hexagonal H2Pd2Th(11-20) surface (P6/mmm, hexagonal), 4.6 Å thick film by GGA-PBEsol -> density of states within about 0.2 eV of the Fermi level 0.479 states/eV per atom
trigonal N3NbZr2(10-10) surface (P-3m1, trigonal), 5.5 Å thick film by PET-OMat-S (machine-learned potential) -> surface energy 2.2 J/m²
hexagonal boron monophosphide (P6_3/mmc, hexagonal), freestanding sheet, layer count 1 by rev-vdW-DF2 -> cleavage energy 0.4 J/m²
orthorhombic tridymite (silicon dioxide) (C222_1, orthorhombic), (110) slab, 13.2 Å thick film by GGA-PBE -> surface energy 1.7 J/m² [measured: SiO2 (phase not stated): mean surface energy = 0.287 J/m² (surface free energy in vacuo)]
scandium(III) chloride, S_Cl in a sheet, 1 out of 24 by GGA-PBE -> lattice constant a 6.475 Å, height between the outermost atoms 3.049 Å, mean distance from the doped site to its 2 nearest neighbours 2.565 Å, change in area per atom -0.166 %
monoclinic GeMoSi(110) surface (C2/m, monoclinic), 12.0 Å thick film by r²SCAN -> density of states within about 0.2 eV of the Fermi level 0.458 states/eV per atom
rhombohedral ruthenium monosilicide (R-3m, rhombohedral) by GGA-PBEsol -> calculated band gap 0.0 eV [measured: RuSi (P213): band gap = 0.31 eV (activated resistivity)]
zinc-blende ZnS(110) surface (F-43m, cubic), 3.8 Å thick film by PBE0@PBE -> calculated band gap 4.8 eV [measured: bulk ZnS (zincblende, F-43m): band gap = 3.68 eV (300 K)]
rhombohedral GeSb2SeTe3 (R3m, rhombohedral), freestanding sheet, 2L by HSE (remark: doubtful: the k-points may have missed a band edge, or a crossing of bands) -> ionization potential 5.4 eV
tetragonal Cd3SnTe4 (P4/mmm, tetragonal), Bi_Sn, 1 out of 4 by r²SCAN (remark: doubtful) -> density of states within about 0.4 eV of the Fermi level 0.142 states/eV per atom
cubic ordered CoAl0.75Ga0.25 (Im-3m, cubic) by GGA-PBE -> bulk modulus 180 GPa
AlCuGa, thin (110)-oriented layer, thickness ≈ 8 Å by DFT-LDA -> work function 5.0 eV
chalcopyrite CuGaTe2 (I-42d), (110) surface, 8.6 Å film by HSE -> ionization potential 5.3 eV
orthorhombic ordered Ga0.5Al0.5N (Pmn2_1, orthorhombic) by PET-OMat-S (machine-learned potential) -> volume 11 Å³ per atom
tetragonal CuO2Sn (P4mm, tetragonal) by PBEsol+U -> density of states within about 0.2 eV of the Fermi level 0.441 states/eV per atom, mean Fermi velocity 3.237 10⁵ m/s
rhombohedral gallium monosulfide (R3m, rhombohedral), freestanding sheet, layer count 1 by PBE+D3 -> cleavage energy 0.3 J/m²